DFT-HSE06 gives Y2FeAg (#123) an electronic DOS in a window of about ±0.4 eV centered on the Fermi energy of 0.471 states/eV per atom, a spin polarisation near the Fermi level of 9.73 % and a maximum site-projected spin moment of 2.550 Bohr magnetons. SOGGA gives Co2CuSn (Amm2) (remark: doubtful: it includes the strain energy of another functional's geometry) a formation energy per atom of 0.01 eV/atom. DFT-HSE06 predicts that 1T-chromium ditelluride (#164) has a magnetic moment per atom of 0.89 μB per atom. In experiments on CrTe2 (P-3m1), the saturation moment per atom is 0.5667 μB. DFT-r2SCAN gives NiAs-type IrSn an electronic DOS in a window of about ±0.4 eV centered on the Fermi energy of 0.398 states/eV per atom. DFT-PBEsol predicts that MnRuAs4 (#10) has a formation energy per atom of -0.33 eV/atom. DFT-r2SCAN predicts that RuSb (Pnma) has an electronic DOS in a window of about ±0.4 eV centered on the Fermi energy of 0.819 states/eV per atom. rMS-RPBEl gives L12 Pt3Pb an electronic DOS in a window of about ±0.4 eV centered on the Fermi energy of 0.361 states/eV per atom. rev-vdW-DF2 predicts that Ta2SnMoS6Se2 (#6) (1/1 SL) has an electronic DOS in a window of about ±0.4 eV centered on the Fermi energy of 0.438 states/eV per atom. MACE-MPA-0 (machine-learned potential) gives CoIn2 (#140) an elastic modulus C44 of 37.32 GPa, a frequency of the highest optical mode at Γ in the computed cell of 193.6 cm⁻¹, a ν_H of 0.251, a polycrystalline P-wave velocity of 3.918 km/s, a transverse elastic wave velocity in the polycrystal of 2.261 km/s and an elastic-constant Debye temperature T_D of 280.3 K. SCAN+rVV10 predicts that SrAsH (R3m) has an electron band mass of 0.37 mₑ. LDA (VWN) gives Ta6GaPt (Pm-3) an electronic DOS in a window of about ±0.4 eV centered on the Fermi energy of 1.105 states/eV per atom. DFT-r2SCAN predicts that Mo4Co2CuNi (#25) (1/1 SL) has a formation energy per atom of 0.16 eV/atom. DFT-HSE06 gives a two-dimensional structure of PbSnSe2 (double layer, 180° relative rotation, Pb over a deeper Se site) a calculated E_gap of 0.00 eV. DFT (LDA) predicts that La4Se3S3 (#6) (1/1 SL) has a calculated E_gap of 0.72 eV. AM05 predicts that CsKNbVN4 (#25) (2/2 SL) (remark: doubtful: it includes the strain energy of another functional's geometry) has a formation energy per atom of -0.74 eV/atom. DFT-r2SCAN gives NbGeO4 (#113) (2/2 SL) an electronic DOS in a window of about ±0.4 eV centered on the Fermi energy of 0.307 states/eV per atom. DFT-HSE06 predicts that InGaP2 (Cmmm) (3 + 3 superlattice) (remark: doubtful) has an electron band mass of 0.30 mₑ. Experiment gives InGaP2 (alloy, F-43m) an electron mass of 0.092 m_e (film, optically detected cyclotron resonance). DFT-HSE06 gives Ru2Si (#62) an electronic DOS in a window of about ±0.4 eV centered on the Fermi energy of 0.532 states/eV per atom. DFT-r2SCAN gives Mn2FeIr2CoAlGa (Pmm2) (1 + 1 superlattice) a ρ_calc of 11.07 g/cm^3, a mean bond length at the Ga site for 8-fold coordination of 2.587 Å and a mean bond length at the Al site for 8-fold coordination of 2.577 Å. DFT-r2SCAN gives AgHgAlGaO4 (#156) (1/1 SL) an electronic DOS in a window of about ±0.4 eV centered on the Fermi energy of 0.282 states/eV per atom. DFT-HSE06 predicts that Ta2Mo3W3 (#47) (1/1 SL) has a formation energy per atom of -0.11 eV/atom. r²SCAN+rVV10 gives MnSeS (#164) (4/4 SL) a formation energy per atom of -0.76 eV/atom. Stillinger-Weber (force field) gives CdZn5Se3S3 (#146) (1/1 SL) a K_0 of 84 GPa. DFT-HSE06 predicts that Ca2Ag3Ga (R-3m) has a calculated E_gap of 0.00 eV. AM05 gives SrCaGe2O6 (#51) (2/2 SL) a calculated E_gap of 0.54 eV. vdW-DF2 predicts that TiRh2 (#12) (remark: doubtful: it includes the strain energy of another functional's geometry) has a formation energy per atom of -0.59 eV/atom. DFT-PBEsol predicts that Hf4GaSn (Pbcm) (2 + 2 superlattice) has an electronic DOS in a window of about ±0.4 eV centered on the Fermi energy of 0.783 states/eV per atom. rVV10 predicts that TaNbS4 (#164) (1/1 SL) has a formation energy per atom of -1.14 eV/atom. DFT-r2SCAN gives BaIrS2 (#63) an electronic DOS in a window of about ±0.4 eV centered on the Fermi energy of 0.440 states/eV per atom. PET-OMat-S (machine-learned potential) gives U2CuNiP4 (#11) (2/2 SL) a formation energy per atom of -0.73 eV/atom. DFT (LDA) gives Li2Nb2FeRuPb2 (#115) (1/1 SL) a hole effective mass (harmonic mean over directions) of 0.995 mₑ. DFT-PBEsol predicts that TaNb (#166) has a formation energy per atom of 0.12 eV/atom.